The point defect Li_Ni in Fe2Co3Pt2Ni (C2) (1 out of 4) was studied in HSE (remark: doubtful: the cells may be in different spin or electronic states, so their differences needn't come from the stated change), where its density of states within about 0.4 eV of the Fermi level equals 0.356 states/eV per atom, its spin polarisation near the Fermi level equals -48.84 %, its net spin moment of the cell equals 53.26 μB and its largest spin moment on one atom equals 3.395 μB.
Y2Co2In (C2/c) was studied in r²SCAN, where its density of states within about 0.4 eV of the Fermi level equals 0.863 states/eV per atom, its spin polarisation near the Fermi level equals -30.69 %, its shear modulus (Hill average) equals 30.00 GPa, its Young's modulus (Hill average) equals 76.61 GPa, its largest spin moment on one atom equals 1.359 μB and its Poisson's ratio (Hill average) equals 0.277.
Within r²SCAN, Ga2Al4N3As3 (P3m1) is found to have a density of states within about 0.4 eV of the Fermi level of 0.064 states/eV per atom.
Within r2SCAN+D3(BJ), Sc3Se (Pnma) is found to have a density of states within about 0.4 eV of the Fermi level of 0.912 states/eV per atom.
The point defect Be_Pt (site 2 of 2) in Ni3Ti-type TiPt3 (1 out of 24) was studied in r2SCAN+SOC, where its density of states within about 0.4 eV of the Fermi level equals 0.520 states/eV per atom.
Within TM, Pd8ZnIn2 (C2/m) is found to have a density of states within about 0.4 eV of the Fermi level of 0.499 states/eV per atom.
Lu4Se3S (Pm-3m) was studied in GGA-PBEsol, where its density of states within about 0.4 eV of the Fermi level equals 0.415 states/eV per atom, its highest zone-centre vibration of the computed cell equals 239.5 cm⁻¹ and its energy of mixing from LuS and LuSe in the Fm-3m structure equals 20.81 meV/atom.
The point defect Te_Pt⁰ in TaPtTe5 (Cmcm) (cell size N_atoms = 42) was studied in SOGGA (remark: doubtful), where its density of states within about 0.4 eV of the Fermi level equals 0.343 states/eV per atom.
CePd2Ge2 (I4/mmm) was studied in r²SCAN, where its density of states within about 0.4 eV of the Fermi level equals 1.108 states/eV per atom, its spin polarisation near the Fermi level equals 47.95 % and its largest spin moment on one atom equals 0.885 μB. When CePd2Ge2 (I4/mmm) is measured, the ordered moment is 0.85 μB (ThCr2Si2-type tetragonal, powder, for Ce, 1.8 K, neutron diffraction).
Ba2Pt2Au2BiAsSb2 (Pm) was studied in MS0, where its density of states within about 0.4 eV of the Fermi level equals 0.329 states/eV per atom and its energy of mixing from BaPtAuBiSb and BaPtAuAsSb in the P21/m structure equals 8.524 meV/atom.
The point defect Na_Nb in cubic Laves phase NbCr2 (1 out of 8) was studied in LDA, where its density of states within about 0.4 eV of the Fermi level equals 0.928 states/eV per atom.
Within GGA-PBEsol, the point defect V_La⁰ (next to 6 Ag and 1 Pd) in La4PdAg3 (Pmm2) (cell size N_atoms = 32) is found to have a density of states within about 0.4 eV of the Fermi level of 0.967 states/eV per atom.